## Mg4SiGeO8 (P3m1, No. 156)
HSE results
theoretical E_g: 5.91 eV

## MoAlSb (I4mm, No. 107)
GGA-PBEsol results
theoretical E_g: 0.00 eV

## Cs2Pb2I2Cl3Br (Amm2, No. 38), +5.4% shear strain between [100] and [001]
r²SCAN+rVV10 results
theoretical E_g: 2.10 eV

## Y3Co2Zn (P4/mmm, No. 123)
GGA-PBEsol results
theoretical E_g: 0.00 eV

## YNiHgSn2 (I-4m2)
optB86b-vdW results
theoretical E_g: 0.00 eV

## CoRh7 (Fm-3m, No. 225)
HISS results
remark: not the ground state
theoretical E_g: 0.00 eV

## MgBe2ZnS4 (P-42m, No. 111), -1% biaxial strain in the (001) plane
r²SCAN results
theoretical E_g: 3.60 eV

## MgZn5S5Se (Cm, No. 8)
B3PW91 results
theoretical E_g: 3.49 eV

## θ-MnN (I4/mmm), +3% uniaxial strain along [110], other dimensions held
EV93 results
theoretical E_g: 0.00 eV

## MgCuN (P42/mmc)
sX-LDA results
theoretical E_g: 0.99 eV

## TiRu3RhAl3 (Amm2, No. 38)
BLYP results
theoretical E_g: 0.00 eV

## CaAlF6 (Fm-3m)
r²SCAN results
theoretical E_g: 0.00 eV

## InAl2GaP4 (Pmm2)
B1WC results
theoretical E_g: 2.24 eV

## MnGa4 (Im-3m), at 2 GPa
WC results
theoretical E_g: 0.00 eV
experiment: MnGa4 (Im-3m) at ambient pressure: band gap 0 eV (a metal, no gap)

## LiLa2AuO2Te2 (P-4m2), +1.5% biaxial strain in the (001) plane
MS-B86bl results
theoretical E_g: 1.40 eV

## ZnAlPS (R3m, No. 160), +2% biaxial strain in the (10-10) plane, other dimensions held
PBE0-1/3 results
theoretical E_g: 4.15 eV